Q: What does B1WC give for YOF (F-43m) (on the lattice of LaOF)?
A: The calculated bandgap is 6.24 eV.
In experiments on unstrained YOF (R-3m), the band gap is 7.2 eV (powder).

Task: estimate the HSE06 hybrid DFT result for the niobium molybdenum ruthenium nitride NbMo₂RuN₄ (P3m1).
Answer: calculated bandgap 0.00 eV

Task: estimate the AM05 result for ordered Cd₀.₅Hg₀.₅BeTe₂ (P3m1) (remark: doubtful: it includes the strain energy of another functional's geometry).
Answer: formation enthalpy -0.21 eV/atom

Task: estimate the GFN1-xTB (tight binding) result for In₅GaP₅As (P3m1) (biaxial ε∥ = -2%, (112̄0) plane).
Answer: cell volume per atom 25.4 Å3/atom

Q: What does DFT-LDA give for B₂O₃-II (remark: doubtful: it includes the strain energy of another functional's geometry)?
A: The formation enthalpy is -2.79 eV/atom.
In experiments on B2O3 (phase not stated), the formation enthalpy is -1271.9 kJ/mol (single crystal, 298.15 K, fluorine combustion calorimetry).

Q: What does HSE06 hybrid DFT give for TiZrWN3 (P-6)?
A: The DOS within ~0.2 eV of EF is 0.352 states/eV per atom.

Task: estimate the WC result for ordered Pb₂CdSe₂.₅Te₀.₅ (P3̄m1) (biaxial ε∥ = +1.5%, (0001) plane).
Answer: strain-induced change in total energy 2.940 meV/atom and direction-averaged in-plane stress σip (positive for tension) 1.156 GPa

Q: What does r2SCAN+SOC give for ordered Ag₂AuTa₀.₅Nb₀.₅S₄ (P4̄m2) (biaxial ε∥ = -3%, (001) plane)?
A: The cell volume per atom is 25.8 Å3/atom.

Q: What does mTASK give for ScIn2N3 (Imm2)?
A: The average electron effective mass is 0.29 m_e.

Task: estimate the HISS result for PbZn₄Se₃Te₂ (R3m) (in the CdZn₄Se₃Te₂ lattice).
Answer: calculated bandgap 1.44 eV

Q: What does r2SCAN+rVV10 give for Hf₂WSe₄Te₂ (P3m1)?
A: The calculated bandgap is 0.00 eV.

Q: What does Stillinger-Weber (force field) give for ordered Cd₀.₇₅Hg₀.₂₅Te (R3m)?
A: The cell volume per atom is 33.9 Å3/atom.

Task: estimate the r2SCAN meta-GGA result for rock salt InTe.
Answer: a-axis length 6.229 Å, mass density 6.662 g/cm^3, avg. NN distance rNN 3.114 Å, shortest Te–neighbor distance in the first coordination shell 3.114 Å and d_max from Te to its first coordination shell 3.114 Å
In experiments on InTe (Fm-3m), a = 6.18 Å (cubic rocksalt, 300 K, powder X-ray diffraction). In experiments on InTe (tetragonal, I4/mcm), the density is 6.29 g/cm³.

Task: estimate the HSE06 hybrid DFT result for Lu6N3S2O (C2/m).
Answer: DOS within ~0.4 eV of EF 0.219 states/eV per atom

Q: What does vdW-DF-C09 give for intermetallic BaCuGa (P4/nmm)?
A: The cell volume per atom is 25.0 Å3/atom.

Q: What does rVV10 give for CdNSe3 (R-3)?
A: The C33 is 41.21 GPa, the C44 is 7.62 GPa and the polycrystalline Poisson's ratio ν (Hill average) is 0.351.